{"formula": "TiVS4", "case": "sheet", "xc": "DFT-PBE", "remark": "doubtful", "magnetic moment [μB/atom]": 0.06}
{"formula": "Ga2NBr", "sg": "P-6m2", "xc": "rVV10", "CBM effective mass [mₑ]": 0.81}
{"formula": "PbGeSe3", "sg": "P3m1", "case": "-1.5% biaxial strain in the (0001) plane", "xc": "DFT-PBE", "average DOS within approximately ±0.2 eV of the Fermi level [states/eV per atom]": 0.392}
{"formula": "SiGe", "sg": "Ama2", "xc": "hybrid DFT (HSE06)", "theoretical band-gap energy [eV]": 1.03, "experiment": "Si0.5Ge0.5 (alloy, amorphous): optical gap = 1.45 eV (film, hydrogenated a-Si,Ge:H, about 50 at.% Ge, glow discharge, Tauc plot)"}
{"formula": "HfZr3S8", "sg": "P-4m2", "xc": "DFT-PBE", "direction-averaged hole mass m_h (harmonic mean) [mₑ]": 0.391}
{"formula": "ScYN2", "sg": "P4/mmm", "xc": "PW91", "heat of formation [eV per atom]": -1.80}
{"formula": "Cu4ScY3", "sg": "Im-3m", "case": "-1.5% (001) biaxial strain", "xc": "DFT-PBE", "density ρ [g/cm^3]": 5.914, "mean nearest-neighbor separation [Å]": 2.955, "distance from yttrium to the closest atom in its first coordination shell [Å]": 2.955, "maximum first-shell bond length around yttrium [Å]": 2.955, "strain perpendicular to the (001) plane [%]": 1.424}
{"formula": "Zn4Pd2AuPt", "sg": "Pmmm", "xc": "revPBE", "average DOS within approximately ±0.2 eV of the Fermi level [states/eV per atom]": 0.265}
{"formula": "CsCl-type PdMg", "sg": "Pm-3m", "xc": "DFT (r2SCAN)", "remark": "doubtful", "Fermi velocity averaged over the Fermi surface [10⁵ m/s]": 6.387}
{"formula": "rock-salt VC", "sg": "Fm-3m", "xc": "revPBE", "average DOS within approximately ±0.2 eV of the Fermi level [states/eV per atom]": 0.576, "Fermi velocity averaged over the Fermi surface [10⁵ m/s]": 4.607}
{"formula": "C", "sg": "Fd-3m", "case": "-3% biaxial strain in the (001) plane", "xc": "DFT (r2SCAN)", "theoretical smallest direct gap [eV]": 5.640, "experiment": "unstrained C (Fd-3m): smallest direct gap = 7.3 eV (ultraviolet reflectance with Kramers-Kronig analysis)"}
{"formula": "beta′-AgZn", "sg": "Pm-3m", "xc": "r2SCAN+D3(BJ)-ATM", "average DOS within approximately ±0.2 eV of the Fermi level [states/eV per atom]": 0.233, "Fermi velocity averaged over the Fermi surface [10⁵ m/s]": 15.29}